First-principles data

Q: What does PET-OMAD-S (machine-learned potential) give for Ga2CuLa [R-3m, rhombohedral]?
A: The bulk modulus is 73 GPa.

Task: estimate the GW (G₀W₀@HSE06) result for Cd4SSe3 [Pm] (+1.6% biaxial strain in the (001) plane).
Answer: theoretical minimum direct band gap 1.623 eV

Q: What does DFT-HSE06 give for MoVSe2Te2 [P-6m2, hexagonal]?
A: The net spin moment is 0.17 μB per atom.

Q: What does DFT-r2SCAN give for CuNi2Ta [I-4m2, tetragonal]?
A: The resistivity ρ at 300 K is 76.7 micro-ohm cm.

Experiment gives Co3Ta (Pm-3m) a volume of 12.36 Å³/atom (diffraction).
Q: What does PET-MAD-S 1.6 (machine-learned potential) give for L12 Co3Ta?
A: The average volume per atom is 11.7 Å^3/atom.

Task: estimate the DFT-r2SCAN result for PdTa [P4/nmm, tetragonal].
Answer: basal-plane resistivity scaling figure of merit (ρ0λ) 10.04 10⁻¹⁶ Ω m² and ρλ figure of merit for c-axis transport 20.61 10⁻¹⁶ Ω m²

Task: estimate the HISS result for ErAgTe2 [R-3m, rhombohedral] (remark: doubtful).
Answer: theoretical VBM–CBM gap 1.94 eV

Q: What does DFT-r2SCAN give for Cu2La2GeSi [P4mm, tetragonal] (at the lattice parameters of La2Ru2GeSi)?
A: The ab-plane electron-phonon resistivity at room temperature is 41.91 micro-ohm cm, the ρph(300 K) along c is 210.4 micro-ohm cm, the electron-phonon coupling parameter is 0.234 and the 300 K electron mean free path is 8.854 nm.

Task: estimate the HISS result for AgIrLa2 [P2_1/m, monoclinic].
Answer: average DOS within approximately ±0.4 eV of the Fermi level 0.570 states/eV per atom

Q: What does r²SCAN+D3(BJ) give for 1T-HfSe2 [P-3m1] (at 2 GPa) (remark: without LO-TO splitting)?
A: The highest-frequency Γ mode without LO–TO splitting is 228 cm⁻¹.

Q: What does DFT-HSE06 give for RbY2InS4 [P-6m2] (-2% biaxial strain in the (11-20) plane)?
A: The theoretical minimum direct band gap is 2.918 eV.

Task: estimate the DFT-PBEsol result for Li3Sb [Immm, orthorhombic] (remark: doubtful).
Answer: effective mass of electrons 0.37 m_0

Experimentally, PtK2Cl4 (P4/mmm) has a = 6.99, c = 4.13 Å (PtK2Cl4 type) and a density of 3.38 g/cm³ (tetragonal, 298 K).
Task: estimate the DFT-r2SCAN result for PtK2Cl4 [P4/mmm, tetragonal].
Answer: lattice constant a 7.020 Å, lattice parameter c 4.127 Å, mass per unit volume 3.389 g cm⁻³ and avg. NN distance rNN 2.577 Å

Q: What does HSE06+D3(BJ) give for Pt2ZrHfS8 [C2/m, monoclinic]?
A: The average volume per atom is 19.3 Å^3/atom.

Task: estimate the BLYP result for Al3InSb4 [P-43m, cubic].
Answer: average volume per atom 33.4 Å^3/atom

Q: What does HSE06+BSE give for CdZnMg2S4 [I-4, tetragonal]?
A: The refractive index n at 589 nm with electron-hole interaction is 2.410.